We ran DFT-r2SCAN on CuAl₄Si [R3̄m, no. 166] and found that its volume is 16.8 Å³/atom.
When ordered Hf₀.₅Ti₀.₅SeTe [Pm, no. 6] is calculated with HSE06+D3(BJ), the volume is 24.2 Å³/atom.
When ordered K₂NaAs₀.₅P₀.₅ [P6̄m2, no. 187] is calculated with PET-OMat-S+D3(BJ) (machine-learned potential), the volume is 30.2 Å³/atom.
When MgHfAgZn [F4̄3m, no. 216] is calculated with DFT-HSE06, the volume is 18.2 Å³/atom.
When Ta₄Pt [Fmmm, no. 69] is calculated with DFT-PBEsol, the volume is 17.1 Å³/atom.
We ran PET-OMAD-S+D3(BJ) (machine-learned potential) on PbBrI [R3̄m, no. 166] (ε_biax = +1% in the (0001) plane) and found that its volume is 35.4 Å³/atom.
We ran DFT-r2SCAN on CsCoS2 [Immm] (-2.4% uniaxial strain along [001]) and found that its volume is 29.0 Å³/atom.
We ran DFT-r2SCAN on InAl₂PAs₂ [I4̄m2, no. 119] ([110] axis strained uniaxially by -3%) and found that its volume is 23.5 Å³/atom.
As measured, unstrained CeO2 (Fm-3m) has a volume of 13.20 Å³/atom (diffraction). When ceria (ceric oxide) (ε_biax = -0.8% in the (001) plane) is calculated with DFT-r2SCAN, the volume is 13.2 Å³/atom.
We ran DFT-PBEsol on FrAlTe2 [P63/mmc] and found that its volume is 33.3 Å³/atom.
We ran MACE-MPA-0 (machine-learned potential) on Ag₂SbTe [P6̄m2, no. 187] and found that its volume is 25.1 Å³/atom.
When Bi₃SbSe₆ [R3m, no. 160] is calculated with vdW-DF3-opt2, the volume is 28.4 Å³/atom.
We ran DFT-HSE06 on ordered Ga₀.₂₅Al₀.₇₅Sb₀.₇₅As₀.₂₅ [Pmm2, no. 25] (ε_biax = -1.5% in the (100) plane) and found that its volume is 27.0 Å³/atom.
When Cd₃Mn₃S₂Se₄ [P3̄m1, no. 164] is calculated with DFT-r2SCAN (remark: not the ground state), the volume is 20.7 Å³/atom.
As measured, unstrained TaTe4 (P4cc) has a volume of 28.89 Å³/atom (diffraction). We ran PET-OMAD-S (machine-learned potential) on TaTe4 [P4/mcc] (+1.6% uniaxial strain along [001]) and found that its volume is 29.2 Å³/atom.
When Sc₆As₂PSe₃ [C2/m, no. 12] ([100] axis strained uniaxially by +2.4%) is calculated with r²SCAN+D3(BJ), the volume is 19.9 Å³/atom.
Measurements on SiC (P63mc) find a volume of 10.34 Å³/atom (diffraction). When 2H-carborundum [P6₃mc, no. 186] is calculated with optB88-vdW, the volume is 10.7 Å³/atom.
In experiments on BaSi2 (P-3m1), the volume is 25.20 Å³/atom (diffraction). When trigonal BaSi2 [P-3m1] is calculated with MACE-MPA-0 (machine-learned potential), the volume is 25.7 Å³/atom.
When MgV2Rh3 [P4/mmm] is calculated with DFT-PBEsol, the volume is 13.8 Å³/atom.
We ran vdW-DF3-opt1 on CdZn₂Ga [P4/mmm, no. 123] and found that its volume is 17.4 Å³/atom.
When ordered In₀.₆Al₀.₄P₀.₈Sb₀.₂ [R3m, no. 160] is calculated with HSE03, the volume is 25.2 Å³/atom.
We ran PET-MAD-S 1.6+D3(BJ) (machine-learned potential) on ordered In₀.₆Ga₀.₄Sb [Cm, no. 8] and found that its volume is 31.9 Å³/atom.
When Al₄SbBi₃ [P4̄3m, no. 215] is calculated with AM05, the volume is 31.9 Å³/atom.
We ran PET-OMat-S (machine-learned potential) on Cd6S2SeTe3 [P3m1] and found that its volume is 31.7 Å³/atom.